## Heusler Ni2MnSn, -1.5% biaxial strain in the (111) plane
GGA-PBEsol results
density of states within about 0.2 eV of the Fermi level: 0.647 states/eV per atom
mean Fermi velocity: 4.404 10⁵ m/s
spin polarisation near the Fermi level: -28.84 %
largest spin moment on one atom: 3.435 μB
energy relative to the unstrained cell: 6.107 meV/atom
mean in-plane stress, positive in tension: -4.881 GPa

## CsKSnF6 [P3m1]
SevenNet-l3i5 (machine-learned potential) results
bulk modulus: 10 GPa

## YAl2Ge2 [P-3m1]
GGA-PBE results
density of states within about 0.2 eV of the Fermi level: 0.311 states/eV per atom

## Mg2ZnSTe2 [P3m1]
MACE-MPA-0+D3(BJ) (machine-learned potential) results
remark: without LO-TO splitting
highest zone-center phonon: 357 cm-1

## W2Se3O, 2D sheet
GGA-PBE results
electron effective mass: 0.81 m_e

## ScAlIn2O6 [R3], +1.2% biaxial strain in the (10-10) plane
GGA-PBEsol results
electron effective mass: 0.32 m_e

## BiIn2GaO6 [R3]
GGA-PBEsol results
electron effective mass: 0.53 m_e

## Pd3In [Pm-3m]
r²SCAN results
volume: 16.0 Å³/atom

## ScTlS2 [P63/mmc], -1% biaxial strain in the (10-10) plane
HSE results
theoretical band gap: 1.44 eV
measured: unstrained ScTlS2 (P63/mmc): band gap 1.51 eV (optical)

## TaSbO5 [I4mm]
r²SCAN results
lattice constant a: 5.287 Å
lattice constant c: 9.228 Å
density: 4.926 g/cm³
mean distance to the nearest neighbour: 1.895 Å

## LaYO3 [P3m1], -2% uniaxial strain along [0001]
GGA-PBEsol results
remark: doubtful
electron effective mass: 1.10 m_e

## Cr6GaPb [Pm-3]
GGA-PBE results
density: 9.088 g/cm³
mean distance to the nearest neighbour: 2.239 Å
lattice constant a: 4.756 Å
mean distance from the Cr site to its first shell of neighbours: 2.098 Å

## HgZnS2 [Cm]
PBEsol+D3(BJ) results
volume: 21.8 Å³/atom

## Cs4V2S5 [Cm], -1.6% biaxial strain in the (010) plane
GGA-PBEsol results
longest distance from V to its first shell of neighbours: 2.172 Å
strain normal to the (010) plane: 1.020 %

## RuNiSi4 [P4/mmm]
GGA-PBEsol results
density of states within about 0.2 eV of the Fermi level: 0.353 states/eV per atom

## InScAl2N4 [P3m1]
GGA-PBE results
remark: without LO-TO splitting
highest zone-center phonon: 736 cm-1

## rock-salt TiC [Fm-3m]
LDA results
remark: without LO-TO splitting
highest zone-center phonon: 553 cm-1

## Mo5Ge3 [I4/mcm], -1.6% biaxial strain in the (001) plane
GGA-PBE results
density of states within about 0.4 eV of the Fermi level: 0.692 states/eV per atom
energy relative to the unstrained cell: 10.82 meV/atom
mean in-plane stress, positive in tension: -7.387 GPa

## CdZnSc4O8 [F-43m]
GGA-PBEsol results
shear modulus (Hill average): 64.23 GPa
Young's modulus (Hill average): 169.5 GPa
elastic constant C11: 219.0 GPa
elastic constant C12: 125.5 GPa
elastic constant C44: 79.45 GPa

## Hf2TiVO8 [Cm], +1% biaxial strain in the (100) plane
r²SCAN results
lattice constant a: 12.45 Å
lattice constant b: 3.905 Å
lattice constant c: 6.790 Å
density: 6.125 g/cm³
mean distance to the nearest neighbour: 1.893 Å
shortest distance from V to its first shell of neighbours: 1.748 Å

## Ga6P5As [Pmm2]
PET-OMat-S (machine-learned potential) results
formation energy: -0.40 eV/atom

## SnSSe [Cm], Cm order with 42% unlike pairs
PBE0 results
theoretical band gap: 2.03 eV
measured: SnSSe (alloy, P-3m1): band gap 1.59 eV (nanostructure, diffuse reflectance)

## W2MoSe9 [Cmmm]
PET-MAD-S 1.6 (machine-learned potential) results
lowest optical phonon at the zone centre (negative if imaginary): -75.48 cm⁻¹

## ordered Hf0.75Ti0.25O2 [P-4m2], at 12 GPa
GGA-PBE results
change in volume: -5.945 %